formula, symmetry, theory, result, experiment
AuCuPdMn, I-4m2, DFT (r2SCAN), largest spin moment within a sphere 4.15 μB, -
AgMg2Nb2O8, P-1, DFT (r2SCAN), largest spin moment within a sphere 0.48 μB, -
La3MnGa3, C2/m, DFT (r2SCAN), largest spin moment within a sphere 3.99 μB, -
Ga2NbTi3, P-3m1, DFT (r2SCAN), largest spin moment within a sphere 0.46 μB, -
wurtzite CoO, P63mc, r²SCAN+U, largest spin moment within a sphere 2.46 μB; best other order less best altermagnet -34 meV per magnetic atom, "CoO (NaCl type): ordered moment = 3.8 μB (for Co, low temperature, type 2 structure, moment 11.5 deg from [001], neutron diffraction)"
Cs3KRu2O8, P-3m1, DFT (r2SCAN), largest spin moment within a sphere 0.78 μB, -
ordered Cs1.5Na0.5OsO4, P-3m1, DFT (r2SCAN), largest spin moment within a sphere 0.65 μB, -
GaSr2Ba8, C2/m, DFT (r2SCAN), largest spin moment within a sphere 0.23 μB, -
CrLa2Si2, C2/m, DFT (r2SCAN), largest spin moment within a sphere 3.45 μB, -
Zr3Mn2Se8, C2/m, r²SCAN+rVV10, largest spin moment within a sphere 4.32 μB, -
RuNi3V2, Cmmm, DFT (r2SCAN), largest spin moment within a sphere 0.46 μB, -
AlFeNb6, Pm-3, DFT (r2SCAN), largest spin moment within a sphere 2.44 μB, -
Mn2BaO3, Immm, r²SCAN+U, largest spin moment within a sphere 4.03 μB, "ordered moment = 4.7 μB (for Mn, roughly, at 3 K, by neutron diffraction, on a powder)"
GaCoCu2, F-43m, DFT (r2SCAN), largest spin moment within a sphere 1.57 μB, -
Mg3Sc5, P4/mmm, DFT (r2SCAN), largest spin moment within a sphere 0.41 μB, -
BiVTi, I4/mmm, r²SCAN+rVV10, largest spin moment within a sphere 1.49 μB, -
SnCu2Y5, I4/mcm, DFT (r2SCAN), largest spin moment within a sphere 0.16 μB, -
Ga5MnZr, P4/mmm, DFT (r2SCAN), largest spin moment within a sphere 2.56 μB, -
FeMnLaP2, I-4m2, DFT (r2SCAN), largest spin moment within a sphere 3.09 μB, -
CoYGeH, P4/nmm, DFT (r2SCAN), largest spin moment within a sphere 0.78 μB, -
UScS4, C2/m, r²SCAN+rVV10, largest spin moment within a sphere 1.19 μB, -
Ba2UMoO6, Fm-3m, r²SCAN+U, largest spin moment within a sphere 1.68 μB, -
NiGaCrO4, P4122, r²SCAN+U, largest spin moment within a sphere 2.43 μB; best other order less best altermagnet -3.0 meV per magnetic atom, -
C4H12Cl2FeO4, P21/c, r²SCAN+rVV10, largest spin moment within a sphere 3.42 μB; mean spin splitting in the top 1 eV of filled states 0.001 eV; mean spin splitting in the bottom 1 eV of empty states 0.00 eV; best other order less best altermagnet 0.1 meV per magnetic atom, -